DFT results

| Formula | Symmetry | Case | measured | Theory | Remark | Result |
|---|---|---|---|---|---|---|
| silicon(IV) selenide | I-42d | - | - | HSE06 with spin-orbit coupling | - | ΔEg (smallest vertical gap minus band gap, HSE06 with SOC) 0.14 eV; HSE06 band gap reduction due to spin-orbit coupling 0.07 eV |
| pyrochlore yttrium digermanate | - | - | Y2Ge2O7 (P41212): volume 13.02 Å³/atom (diffraction) | r²SCAN | - | average volume per atom 11.1 Å3/atom |
| HfSF | P213 | - | - | r²SCAN | - | mass density 7.75 g/cm³; energy above the convex hull of competing phases 432 meV/atom; energy of cohesion 5.71 eV/atom; density of states at the Fermi level 0.18 per eV per atom |
| PdBaO3 | P63cm | - | - | HSE | - | formation energy from the elements -1.46 eV/atom |
| fluorite-type manganous fluoride | - | - | MnF2 (P42/mnm): volume 13.10 Å³/atom (diffraction) | r²SCAN | - | average volume per atom 11.4 Å3/atom |
| ordered CsTa0.4Nb0.6O2F2 | I4/m | - | - | r²SCAN | - | shear modulus 30 GPa; Young's modulus of elasticity 78 GPa |
| CuRbS4 | C2/c | - | - | r²SCAN | - | average volume per atom 25.3 Å3/atom |
| VTaTiO6 | Pc | - | - | r2SCAN+U | - | average volume per atom 10.8 Å3/atom |
| ordered YTe0.75Se0.25 | P-3m1 | - | - | r2SCAN+rVV10 | - | mass density 6.14 g/cm³; energy above the convex hull of competing phases 5 meV/atom; energy of cohesion 5.14 eV/atom; density of states at the Fermi level 0.32 per eV per atom |
| vacancy-ordered double perovskite Cs2TeBr6 | Fm-3m | temperature: 600, bands: hse06, doping: 21 | - | Boltzmann transport with scattering in proportion to the density of states (r2SCAN's bands fitted to HSE06's, with spin-orbit coupling) | - | Seebeck coefficient α with DOS-proportional scattering at an n-type doping level of 10²¹ cm⁻³ and 600 K -2 μV/K; Seebeck coefficient at 600 K and a hole concentration of 10²¹ cm⁻³ with a scattering rate proportional to the density of states 154 μV/K |
| Cs4In4O7 | C2 | - | - | DD-r2SCANH with spin-orbit coupling | - | smallest vertical gap relative to the band gap Eg, both from DD-r2SCANH 0.00 eV |
| Zr2NdLaO7 | Imma | - | - | r²SCAN | - | average volume per atom 14.2 Å3/atom |
| CaY4ReIr2AlH24 | P3m1 | (0001) surface | - | r²SCAN | may be polar | surface energy γ 0.85 J/m² |
| ScNb3O6 | P6322 | temperature: 300 | - | r²SCAN | - | phonon thermal conductivity along the c axis at 300 K from r2SCAN Boltzmann transport calculations 11.65 W/m-K |
| magnesium aluminium oxide spinel | - | temperature: 300 | thermal conductivity 15.1 W/(m K) (spinel, ceramic) | r²SCAN | - | max. principal κL (300 K, BTE, r2SCAN) 35.82 W/m-K; isotopically pure average lattice thermal conductivity at 300 K (r2SCAN, BTE) 36.27 W/m-K; four-phonon (4ph) share of scattering among the phonons responsible for heat transport at 300 K from the Peierls–Boltzmann equation in r2SCAN 2.6 %; thermal-conductivity-weighted median phonon mean free path at 300 K from r2SCAN BTE calculations 87.3 nm; aa component of the lattice thermal conductivity tensor at 300 K (BTE with r2SCAN force constants) 35.82 W/m-K; lattice thermal conductivity along the b axis at 300 K (BTE, r2SCAN) 35.82 W/m-K |
| Bi2PbAl9Sb7Te | R3m | - | - | r²SCAN | - | average volume per atom 30.6 Å3/atom |